Simulation summary

With r²SCAN-L, we obtain for Nb₂Ti₂BiSb in I4mm, No. 107 a ΔHf of -0.1 eV per atom.

Calculations on GdSn in Pm-3m with hybrid DFT (HSE06) yield a ΔHf of -0.6 eV per atom.

With DFT (r2SCAN), we obtain for Li₄LuSc₃Te₈ in C2/m, No. 12 a ΔHf of -1.4 eV per atom.

With hybrid DFT (HSE06), we obtain for Pb₂MgSbAs in Cmc2₁, No. 36 a ΔHf of -0.2 eV per atom.

Calculations on Cu₂SiS₃ in Cm, No. 8 with DFT (r2SCAN) yield a ΔHf of -0.4 eV per atom.

Calculations on C₁₂H₃₂N₂O₉ in C2, No. 5 with r²SCAN+D3(BJ) yield a ΔHf of -0.5 eV per atom.

Calculations on GaAl₂Sb₃ in P3m1, No. 156 with hybrid DFT (HSE06) yield a ΔHf of -0.3 eV per atom.

With SevenNet-l3i5 (machine-learned potential), we obtain for V₃WCo₂Ge₃ in Amm2, No. 38 (remark: doubtful: it relaxed to a cell whose proportions differ from the given one's by over 8%) a ΔHf of -0.3 eV per atom.

Calculations on VMoCu14 in Imm2 with PET-OMat-S (machine-learned potential) yield a ΔHf of 0.2 eV per atom.

Calculations on Fe₃PtPdNi₇ in Pmmm, No. 47 with AM05 (remark: doubtful: it includes the strain energy of another functional's geometry) yield a ΔHf of -0.1 eV per atom.

With WC, we obtain for Hf₂OF₅ in Immm, No. 71 a ΔHf of -3.7 eV per atom.

With DFT (LDA), we obtain for CdZnTe₂ in P3m1, No. 156 a ΔHf of -0.2 eV per atom.

Calculations on InAl₃N₃Sb in Cm, No. 8 with MACE-MPA-0 (machine-learned potential) yield a ΔHf of -0.7 eV per atom.

With hybrid DFT (HSE06), we obtain for MgScAu in P-62m, No. 189 a ΔHf of -0.6 eV per atom.

With MS1, we obtain for Zr₃S₃Se₂Te in P3m1, No. 156 (remark: doubtful: it includes the strain energy of another functional's geometry) a ΔHf of -1.4 eV per atom.

With r²SCAN+rVV10, we obtain for ZrHfO4 in Pmmm (remark: doubtful: it includes the strain energy of another functional's geometry) a ΔHf of -3.9 eV per atom.

With DFT (LDA), we obtain for C₄H₄O₂ in P2₁, No. 4 a ΔHf of -0.4 eV per atom.

With rev-vdW-DF2, we obtain for WTiSe₃Te in P-3m1, No. 164 a ΔHf of -0.6 eV per atom.

With DFT (r2SCAN), we obtain for LuVF₆ in Fm-3m, No. 225 a ΔHf of -3.8 eV per atom.

Calculations on W₂Co₃Al in P4/mmm, No. 123 with TPSS (remark: doubtful: it includes the strain energy of another functional's geometry) yield a ΔHf of -0.2 eV per atom.

Measurements on Pd2Ga (Pnma) find a formation enthalpy of -193 kJ/mol (give or take 0.021, by high-temperature direct synthesis calorimetry). Calculations on Pd₂Ga in C2/m, No. 12 with hybrid DFT (HSE06) yield a ΔHf of -0.8 eV per atom.

With RPA@r²SCAN, we obtain for HgSiSe in P3m1, No. 156 (remark: doubtful: it includes the strain energy of another functional's geometry) a ΔHf of 0.1 eV per atom.

With r²SCAN+D4, we obtain for C₆H₈As₂ in P2₁/c, No. 14 (remark: doubtful: it includes the strain energy of another functional's geometry) a ΔHf of 0.1 eV per atom.

With hybrid DFT (HSE06), we obtain for BaGeAs2O8 in C2/m a ΔHf of -1.8 eV per atom.